Computed values

[PBE] Cs2SnBr2I4 in I4/mmm, Cl substituting for Br, 1 in 8: ΔE_sub = -0.26 eV
[PBE] Hf₂Zr₂Si₄Se₃S in Cm, monoclinic: computed electronic gap between occupied and empty levels = 0.000 eV
[r2SCAN] SnSi₃C₄ in P-43m, cubic, Si_C (q = 0), 64-atom cell, chemical potentials of the pure elements: formation energy E_f = 3.31 eV
[LDA] InBP₂ (11-20) surface in P3m1, trigonal, 5.4 Å thick film (remark: doubtful: it includes the strain energy of another functional's geometry): γ_surf = 0.47 J/m2
[r2SCAN] ThOS (100) surface in P4/nmm, tetragonal, 3.9 Å thick film: E_vac − E_VBM = 6.79 eV
[HSE06@PBE] KO3Cl in Pnma, (100) surface, 20.7 Å film: computed E_gap = 6.91 eV [observed: bulk KO3Cl (P21/m): band gap 8.0 eV (reflection and photoemission yield spectra)]
[PBEsol] IrPt4 in I4/m, (001) surface, 7.9 Å film: computed E_gap = 0.00 eV
[PBE+D3(BJ)] ε-InSe in P-6m2, neutral In vacancy (site 2 of 2), 32-atom cell (remark: doubtful: the moment doesn't fit the electron count, so bands are partly filled on this k-mesh): M_tot per cell = 0.556 μB, largest atomic spin magnetic moment = 0.039 μB
[LDA] TiNbRu2 in Fm-3m, (110) surface, 4.4 Å film (remark: doubtful): DOS within ~0.2 eV of E_F = 0.864 states/eV per atom
[PBEsol+D3] rock-salt BaSe in Fm-3m, (110) surface, 9.3 Å film: electron affinity χ = 1.99 eV [observed: BaSe (cubic, Fm-3m): electron affinity 0.95 eV (298 K)]
[PBEsol] TiSiN₂O in Cc, monoclinic, V_N (q = 0) (next to 2 Si and 1 Ti), 30-atom supercell: average nearest-neighbor outward relaxation at the defect site = -0.115 Å, maximum host-atom displacement = 0.188 Å
[SCAN] WS₃ in Pm-3m, cubic, Mo_W, site fraction 1/8: ΔE_sub = -0.13 eV
[HSE06@PBE] wurtzite MgSe (10-10) surface, 11.0 Å thick film: E_vac − E_VBM = 6.88 eV
[PET-MAD-S 1.6+D3(BJ) (machine-learned potential)] Al₃GaP₂N₂ in Cmc2₁, orthorhombic: longitudinal acoustic velocity (polycrystalline average) = 8.234 km s⁻¹, v_t (polycrystal) = 4.657 km s⁻¹, Debye temperature derived from elastic moduli = 628.7 K
[r2SCAN] Hf4PdCd in C2/m, (100) surface, 5.9 Å film: work function φ = 3.84 eV
[SevenNet-l3i5+D3(BJ) (machine-learned potential)] rock-salt CaSe in Fm-3m, (110) surface, 4.2 Å film: γ_surf = 0.88 J/m2